DFT (PBEsol) gives BaSi7P10 (P1, #1) a calculated largest gap near E_F of 0.572 eV and a calculated energy gap between occupied and unoccupied states of 0.572 eV.

r2SCAN50 gives P substituting for O (site 3 of 7) in Al2Ti2GeO9 (C2/m) (1 in 18) (remark: doubtful) a calculated largest gap near E_F of 1.224 eV, a calculated energy gap between occupied and unoccupied states of 0.000 eV, a net spin magnetisation per cell of 0.333 Bohr magnetons and a maximum atom-resolved spin moment of 0.188 Bohr magnetons.

hybrid DFT (HSE06) gives Mg2HgZn3Te6 (P3m1) a calculated largest gap near E_F of 1.462 eV and a calculated energy gap between occupied and unoccupied states of 1.462 eV.

PBE0 predicts that K3HWOS4 (Pmn21, #31) has a calculated largest gap near E_F of 4.193 eV and a calculated energy gap between occupied and unoccupied states of 4.193 eV.

DFT (PBEsol) predicts that Mo substituting for Ga in wurtzite GaN (P63mc) (1 in 18) (remark: doubtful: the moment doesn't fit the electron count, so bands are partly filled on this k-mesh) has a calculated largest gap near E_F of 1.981 eV and a calculated energy gap between occupied and unoccupied states of 0.000 eV. Experimentally, undoped GaN (hexagonal, P63mc) has a band gap of 3.5 eV (0 K).

DFT (PBEsol) predicts that InGa5P2As4 (Pmm2) has a calculated largest gap near E_F of 0.511 eV and a calculated energy gap between occupied and unoccupied states of 0.511 eV.

HSEsol gives β-KP2BiSe6 a calculated largest gap near E_F of 2.588 eV and a calculated energy gap between occupied and unoccupied states of 2.588 eV.

PBE0 gives substitutional N on the O site (N_{O}) (site 2 of 7) in Li2Ti6O13 (lithium hexatitanate) (C2/m, #12) (3.85% N substitution) (remark: doubtful) a calculated largest gap near E_F of 2.868 eV. In the lab, undoped Li2Ti6O13 (C2/m) shows a band gap of 3.52 eV (powder).

DD-r2SCANH gives a neutral Ge vacancy in α-cristobalite GeO2 (P41212) (24-atom cell) a calculated largest gap near E_F of 4.236 eV, a calculated energy gap between occupied and unoccupied states of 4.236 eV, a net spin magnetisation per cell of 4 Bohr magnetons and a maximum atom-resolved spin moment of 0.927 Bohr magnetons. Measurements on undoped GeO2 (amorphous) find an optical gap of 5.6 eV (absorption edge, fused glass).

hybrid DFT (HSE06) predicts that S substituting for Sb in Al2PSb (I-42d) (1 in 10) has a calculated largest gap near E_F of 1.743 eV and a calculated energy gap between occupied and unoccupied states of 0.000 eV.

DFT (PBEsol) predicts that a neutral Li-site vacancy (V_{Li}) in Ti2ScLiO6 (R3, #146) (40 atoms/cell) has a calculated largest gap near E_F of 3.118 eV and a calculated energy gap between occupied and unoccupied states of 0.000 eV.

GW (G0W0@r2SCAN) gives substitutional Na on the Si site (Na_{Si}) (site 2 of 2) in alpha-silicon nitride (1 out of 24) a calculated largest gap near E_F of 4.094 eV and a calculated energy gap between occupied and unoccupied states of 0.960 eV. When undoped Si3N4 (P31c) is measured, the optical gap is 5.6 eV (powder, diffuse reflectance edge).

HSEsol gives a neutral Ga-site vacancy (V_{Ga}) (site 2 of 2) in Ga2HgS2Se2 (C2, #5) (35 atoms/cell) (remark: doubtful) a calculated largest gap near E_F of 1.135 eV.

PBE0 predicts that a neutral Ce self-interstitial (Ce_{i}) in ceria (CeO2) (24 atoms/cell) has a calculated largest gap near E_F of 2.297 eV, a calculated energy gap between occupied and unoccupied states of 0.514 eV, a net spin magnetisation per cell of 4 Bohr magnetons and a maximum atom-resolved spin moment of 1.003 Bohr magnetons. Experiment gives undoped CeO2 (cubic, Fm-3m) a band gap of 3.2 eV.

DFT (r2SCAN) gives a neutral O vacancy (site 5 of 5) in Sc2HfSiO7 (Cm) (44-atom cell) a calculated largest gap near E_F of 3.011 eV and a calculated energy gap between occupied and unoccupied states of 1.828 eV.

hybrid DFT (HSE06) gives Rb incorporated on the K sublattice in KTlCl2 (#123) (1-in-8 replacement) a calculated largest gap near E_F of 2.979 eV and a calculated energy gap between occupied and unoccupied states of 2.979 eV.

DFT (r2SCAN) predicts that neutral antisite Cl on the Pd sublattice (Cl_{Pd}) in PdSe6Cl2 (P21/c, #14) (36 atoms/cell) has a calculated largest gap near E_F of 0.818 eV and a calculated energy gap between occupied and unoccupied states of 0.082 eV.

r2SCAN+rVV10 gives Pb2ZrTiO6 (PZT 50/50) (Cm, #8) a calculated largest gap near E_F of 3.191 eV and a calculated energy gap between occupied and unoccupied states of 3.191 eV.

rev-vdW-DF2 predicts that a neutral I vacancy in AuI (C2/m) (32-atom cell) has a calculated largest gap near E_F of 1.079 eV and a calculated energy gap between occupied and unoccupied states of 0.000 eV.

B3PW91 gives PbB4O7 (lead tetraborate) (Pmn21, #31) a calculated largest gap near E_F of 5.978 eV and a calculated energy gap between occupied and unoccupied states of 5.978 eV.

DFT (r2SCAN) predicts that Zn substituting for Al (site 2 of 4) in Al2PN (Cm) (16.7% Zn) has a calculated largest gap near E_F of 1.640 eV and a calculated energy gap between occupied and unoccupied states of 0.000 eV.

DFT-LDA gives Mn substituting for Tc in LiCa2TcH6 (Fm-3m) (1 in 4) a calculated largest gap near E_F of 1.155 eV and a calculated energy gap between occupied and unoccupied states of 1.155 eV.

DFT-LDA predicts that substitutional Ge on the P site (Ge_{P}) (site 1 of 2) in Al5P2As2Sb (Cm, #8) (1 out of 10) has a calculated largest gap near E_F of 0.794 eV and a calculated energy gap between occupied and unoccupied states of 0.000 eV.

hybrid DFT (HSE06) predicts that a neutral Ga self-interstitial (Ga_{i}) in AlGaAs2 (Pm, #6) (48 atoms/cell) has a calculated largest gap near E_F of 1.496 eV and a calculated energy gap between occupied and unoccupied states of 0.000 eV.